Computed values

Crystal	Space group	Functional	Remark	Result	observed
AgGaTe2	P3m1	rVV10	-	volume 30.7 Å³/atom	AgGaTe2 (I-42d): volume 29.51 Å³/atom (diffraction)
SnAg$_{2}$BaS$_{2}$Se$_{2}$	C2	PET-OMat-S+D3(BJ) (machine-learned potential)	without LO-TO splitting	top optical phonon 328 cm-1	-